- Pb7SSe5Te [R3m], +3% uniaxial strain along [0001]: DFT-r2SCAN mean transverse strain -0.987 %
- Sr2CdZnO2Se2 [P3m1, no. 156]: DFT-r2SCAN volume 21.9 Å³/atom
- CsZnP [P-6m2, no. 187]: DFT-PBEsol electron effective mass 0.17 m_e
- V9MoW [Cm, no. 8], at 3 GPa: DFT-r2SCAN longest distance from W to its first shell of neighbours 3.048 Å, change in volume -1.377 %
- H4CdO2F2 [C2/m]: PBE0-1/3 theoretical band gap 7.54 eV
- YTiCu6 [Pmm2, no. 25]: SevenNet-l3i5 (machine-learned potential) lowest optical phonon at the zone centre (negative if imaginary) 82.54 cm⁻¹
- LaY3Ag4O4 [I4mm], +1% biaxial strain in the (100) plane: DFT-r2SCAN lattice constant c 15.26 Å, density 6.431 g/cm³, mean distance to the nearest neighbour 2.452 Å, shortest distance from Y to its first shell of neighbours 2.223 Å, longest distance from Y to its first shell of neighbours 2.228 Å, strain normal to the (100) plane -0.421 %
- IrRu7 [Fm-3m, no. 225], in the IrNi7 lattice: PBEsol+DMFT theoretical band gap 0.00 eV
- Co7GeSi6 [P4/mmm, no. 123]: DFT-r2SCAN density of states within about 0.4 eV of the Fermi level 0.380 states/eV per atom, spin polarisation near the Fermi level -40.16 %, largest spin moment on one atom 0.887 μB
- Sc2MoS [R-3m]: DFT-r2SCAN volume 18.7 Å³/atom
- MnFe2Pd2Ni7 [Pmm2, no. 25], (001) plane strained biaxially by -1.5%: rMS-RPBEl theoretical band gap 0.00 eV
- BaAgCl6 [C2/m, no. 12]: PET-MAD-S 1.6 (machine-learned potential) formation energy -1.23 eV/atom
- Ba3NbFe2S9 [P-3m1, no. 164]: DFT-HSE06 density of states within about 0.4 eV of the Fermi level 0.276 states/eV per atom, spin polarisation near the Fermi level 1.68 %, largest spin moment on one atom 3.935 μB
- Ta5VRhNi [P1, no. 1], P1 ordering, 58% unlike pairs: optPBE-vdW (remark: doubtful: it includes the strain energy of another functional's geometry) energy relative to the Pmm2 order 3.640 meV/atom
- CaPb2O5 [C2/c, no. 15]: DFT-HSE06 mean distance from the Pb site to its first shell of neighbours 2.112 Å
- ScRuC2 [P4/nmm, no. 129]: DFT-HSE06 formation energy -0.15 eV/atom
- CuGaSeTe [R3m, no. 160]: DFT-r2SCAN formation energy -0.35 eV/atom
- triclinic double perovskite Sr2MgMoO6: DFT-r2SCAN median energy of the optical transitions 7.923 eV
- Cs3H2F [Cmmm]: SevenNet-0 (machine-learned potential) volume 32.0 Å³/atom
- C12H12S4 [P2_1/c, no. 14], at 4 GPa: DFT (LDA) hole mass (harmonic mean over directions) 0.536 m_e
- PbGeAs2 [I-42d]: DFT (LDA) (remark: doubtful: it includes the strain energy of another functional's geometry) formation energy 0.14 eV/atom
- delafossite ScCuO2 [R-3m, no. 166]: DFT-PBEsol volume 12.6 Å³/atom [experiment: volume 12.75 Å³/atom (diffraction)]
- Sn2GeSe6, ultrathin sheet: PBEsol+D3(BJ) theoretical band gap 0.31 eV
- Cu2ZnZrS4 [Pmn2_1, no. 31]: BLYP theoretical smallest direct gap 1.343 eV